Computed values

monoclinic Sr2Bi2ZnTi3O12 [Cm]
functional: r2SCAN
B_0: 68 GPa

half-Heusler LiAlGe, (111) facet
functional: r2SCAN
remark: may be polar
γ_surf: 0.98 J/m^2

monoclinic InSbSe [Pm]
functional: G0W0@r²SCAN (with r²SCAN's spin-orbit coupling added)
minimum vertical band gap from one-shot GW with spin-orbit coupling: 1.83 eV
computed E_g,dir − E_g (G0W0+SOC): 0.27 eV

monoclinic Sr2GeI2 [C2/m], temperature: 600, bands: hse06, doping: 19
functional: Boltzmann transport in two models of scattering (r²SCAN's bands fitted to HSE06's, with spin-orbit coupling)
two-signed Seebeck coefficient S (T = 600 K): 410 μV/K

Na6Cu3Ti2GeO12 [P-1]
functional: HSE06, on the structure from r²SCAN+U, of the electrons alone, at long wavelengths
birefringence Δn: 0.402
refractive index n: 1.967

MgNi2Ge [Fm-3m]
functional: r2SCAN
direction-averaged CLTE at 300 K (full QHA with r2SCAN): 24.3 ppm/°C
r²SCAN fraction of the positive part of CTE(300 K) compensated by modes with γ_i < 0: 0.00 %

hexagonal GaAl2As3 (gallium aluminum arsenide) [P63mc]
functional: r²SCAN+rVV10
heat of formation: -0.55 eV per atom

monoclinic Cd3P2O8 [P21/c], temperature: 300
functional: Boltzmann equation in PET-MAD, on a structure that the potential relaxed and DFT didn't
relative coherence contribution to the lattice thermal conductivity at 300 K (BTE, machine-learned potential): 55.63 %
relative weight of the four-phonon channel in the scattering of phonons that carry heat, from MLIP-based Boltzmann transport at 300 K: 20.4 %
cutoff MFP giving half of the total lattice thermal conductivity at 300 K by the BTE with a machine-learned force field: 2.4 nm
aa component of the lattice thermal conductivity tensor at 300 K (phonon Boltzmann equation, ML interatomic potential): 0.73 W/m-K
lattice thermal conductivity along the b axis at 300 K from the Boltzmann transport equation with a machine-learning potential: 0.76 W/m-K
lattice thermal conductivity κ_L in the c direction at 300 K from the phonon BTE with a machine learning interatomic potential: 1.00 W/m-K

monoclinic Cs3SrBiZrTe3 [P21/c]
functional: r2SCAN
mass per unit volume: 4.46 g cm⁻³
E_compound − E_competing phases: 102 meV per atom
cohesive energy (E_coh): 3.24 eV per atom

tetragonal PdRe2O8 (palladium rhenium oxide) [P-4]
functional: derived from G0W0@r²SCAN
computed E_g^dir (G0W0, no excitonic effects): 3.60 eV

tetragonal Bi2MgO4 (bismuth magnesium oxide) [P42/mbc], (110) facet
functional: r2SCAN
γ_surf: 0.40 J/m^2

ZnGa3ON3 [R3m], temperature: 300, grain: 20
functional: r2SCAN
largest principal value of the r2SCAN BTE lattice thermal conductivity tensor at 300 K: 65.64 W/m-K
average LTC at 300 K excluding isotope scattering, from r2SCAN Boltzmann transport calculations: 65.23 W/m-K
four-phonon contribution to the total scattering rate of heat-carrying phonons at 300 K (BTE, r2SCAN): 6.5 %
phonon mean free path at 50% cumulative lattice thermal conductivity at 300 K (BTE, r2SCAN): 119.2 nm
lattice thermal conductivity along the a axis at 300 K from the Boltzmann transport equation with r2SCAN: 65.64 W/m-K
lattice contribution to the thermal conductivity along b at 300 K (Boltzmann transport, r2SCAN meta-GGA): 65.64 W/m-K

orthorhombic ZrSn2O6 (zirconium tin oxide) [Pnnm], temperature: 300
functional: Boltzmann equation in r²SCAN
orientationally averaged κ_lat at 300 K from r2SCAN: 26.9 W/m-K
r2SCAN BTE phonon thermal conductivity κ_ph in the direction of poorest heat conduction at 300 K: 19.56 W/m-K
κ_ph anisotropy ratio (max/min, 300 K, r2SCAN-BTE): 1.92
⟨Γ/ω⟩ (phonon BTE, r2SCAN, 300 K): 1.11 %
coherence fraction κ_C/(κ_P + κ_C) at 300 K from r2SCAN BTE calculations: 3.50 %

YAu8Sc7S16 [R-3m], (10-14) surface
functional: r2SCAN
γ_surf: 0.93 J/m^2

hexagonal ordered Hf0.5Ti0.5B2 [P6/mmm], (10-12) facet
functional: r2SCAN
γ_surf: 3.13 J/m^2

GaBr [Cmcm]
functional: r²SCAN+D4
heat of formation: -0.51 eV per atom

trigonal SbSe [P-3m1]
functional: r²SCAN+D4
computed energy gap: 0.00 eV

trigonal TiSi2N4 [P-3m1]
functional: HSE06
computed E_g^dir: 2.81 eV
mass per unit volume: 3.49 g cm⁻³

Cu5Te4 [P3m1]
functional: r2SCAN
volume: 22.8 Å^3/atom

tetragonal ordered Ga0.5Al0.5Sb [P-4m2]
functional: r2SCAN
mass per unit volume: 4.84 g cm⁻³
E_compound − E_competing phases: 3 meV per atom
cohesive energy (E_coh): 3.12 eV per atom

orthorhombic Zr(CN2)2 [Pbcn]
functional: DD-r²SCANH with spin-orbit coupling
DD-r²SCANH direct–fundamental gap difference E_g,dir − E_g: 0.09 eV

B2 ruthenium aluminide
functional: r2SCAN
computed energy gap: 0.00 eV
observed: band gap = 0 eV (metallic, no gap)

trigonal intermetallic Pt2Ga2Al [P3m1], (01-11) facet
functional: r2SCAN
γ_surf: 0.98 J/m^2

monoclinic Pt6AsS11 [P2/m]
functional: HSE06
computed E_g^dir: 1.53 eV